First-principles data

TaMoN2Cl2 in P-6m2; LDA (remark: doubtful: it includes the strain energy of another functional's geometry); formation energy -0.7 eV per atom
2H-GaAgO2, (0001) in-plane biaxial strain of -1.2%; HSE06@PBE; calculated smallest direct gap 3.197 eV; vs experiment: unstrained GaAgO2 (Pna21): band gap = 2.19 eV (powder)